formula	space group	system	theory	mean atomic volume [Å3/atom]	expt.
WMo₂ReS₈	Cm	-	PBE+D3(BJ)	17.2	-
C54 TiGe2	Fddd	+1.5% uniaxial strain along [010]	MACE-MPA-0 (machine-learned potential)	16.2	unstrained TiGe2 (Fddd): volume = 15.97 Å³/atom (diffraction)
kappa-Fe₃AlC	Pm3̄m	-	PBEsol	10.2	-
CSi3	C2	-	MACE-MPA-0 (machine-learned potential)	15.4	-
NiSi (nickel monosilicide)	Pmmn	(100)-plane biaxial strain: -1.2%	PBEsol	11.3	unstrained NiSi (Pnma): volume = 12.15 Å³/atom (diffraction)
Mg₂AsBr	R3m	-	PBE+D3(BJ)	27.9	-
LiLu₄AlSe₈	F4̄3m	-	PET-MAD-S 1.6 (machine-learned potential)	25.7	-
Li₂CdSiO₄	C222₁	-	PBE	12.1	Li2CdSiO4 (Pnma): volume = 11.11 Å³/atom (diffraction)
Pb₃Si₅	Pmm2	(001)-plane biaxial strain: -1%	PBEsol	26.3	-
VFe₂Al	Fm3̄m	-	PBE	11.6	-
Ta₂NbC₃	P3̄m1	-	r2SCAN+D3(BJ)	11.0	-
GaAlO₃	R3c	-	SevenNet-l3i5 (machine-learned potential)	9.4	-
rock-salt lead telluride	-	[111] axis strained uniaxially by -0.75%	GFN1-xTB (tight binding)	30.1	unstrained PbTe (Fm-3m): volume = 33.36 Å³/atom (120 K, diffraction)
Sn3SiGe4	P3m1	-1.2% biaxial strain in the (11-20) plane	PBEsol	26.1	-
NbAsP	Cm	-1.5% uniaxial strain along [010]	PBEsol	16.5	-
MgCdZn₂O₄	P3m1	P3m1-ordered, unlike-pair fraction 10%	LDA	12.6	-